Crystal	Space group	Case	experimental value	Method	Volume [Å^3/atom]
MnFe2Zn4	R-3m	-	-	GAM	14.3
Ba2CuAu	P63/mmc	-0.75% uniaxial strain along [1-100]	-	HSE06	39.1
K3F2Cl	P-3m1	-	-	HSE06	23.1
ZnBeSe2	P-4m2	uniaxially strained by +2% along [001]	-	SOGGA	19.5
Mo2WTaC4	Pmm2	-	-	PBEsol	10.5
NaPt2S3	R-3m	-	-	LDA	19.5
HgTl2F2	I4/mmm	-	-	PBEsol	23.8
ordered Cd0.25Zn0.75S	R3m	-	-	Stillinger-Weber (force field)	21.0
ordered CaS0.75Se0.25	P4/mmm	at 0.5 gigapascals	-	PBEsol	22.9
Mg2CaSb2	P-3m1	+2% biaxial strain parallel to (0001)	unstrained Mg2CaSb2 (P-3m1): volume 28.51 Å³/atom (diffraction)	PBEsol	28.6
ordered BaHf0.5Zr0.5O3	P4/mmm	-1.6% biaxial strain parallel to (001)	-	PET-OMat-S (machine-learned potential)	14.7
Al4CuNiIr2	Cmmm	-	-	MACE-MPA-0 (machine-learned potential)	13.1
InAl3P2Sb2	P-4m2	-	-	PET-OMat-S (machine-learned potential)	26.7
BaCo2F6	P-31m	+2.4% uniaxial strain along [11-20]	-	HSE06	15.9
LaLuH4	P4/mmm	1 + 1 superlattice	-	PBEsol	12.2
Ag2MgSiS4	I-42m	at 2 gigapascals	-	PBEsol	20.5